Hf2ZrGeS8 (space group Pmm2), at 4.5 GPa / DFT-LDA / computed band gap 0.00 eV
HfSiO4 (space group P21/c), on the lattice of GeSiO4 / PBE0@PBE / computed band gap 6.37 eV [lab value: unstrained HfSiO4 (amorphous): band gap = 6.0 eV]
defect chalcopyrite HgGa2S4 (space group I-4) / HSE06@PBE / computed band gap 2.68 eV [lab value: band gap = 2.84 eV]
MgCdGa4O8 (space group F-43m, cubic), biaxially strained by +2% in the (001) plane / HSE06@PBE / computed band gap 3.45 eV
ZrSnS4, 2D form, lattice fixed to that of TiSnS4 / RPBE / computed band gap 0.18 eV
PdNi7Ge4Si4 (space group Pm, monoclinic) / rVV10 / computed band gap 0.00 eV
BaSrMgReO6 (space group F-43m, cubic) / DFT (PBE) / computed band gap 0.00 eV
tetragonal Ruddlesden-Popper Sr3Hf2O7, at 3 gigapascals / HSE06 hybrid DFT / computed band gap 5.25 eV
ScInAlN3 (space group I4mm, tetragonal) / HSE06 hybrid DFT / computed band gap 1.95 eV
Na2FBr (space group R-3m, rhombohedral), lattice fixed to that of Na2FCl / DFT (PBEsol) / computed band gap 3.07 eV
hexagonal lanthanum oxysulfide, biaxially strained by +1.5% in the (0001) plane / DFT (PBEsol) / computed band gap 2.97 eV
HgZnSe2 (space group C2/m, monoclinic) / rev-vdW-DF2 / computed band gap 0.00 eV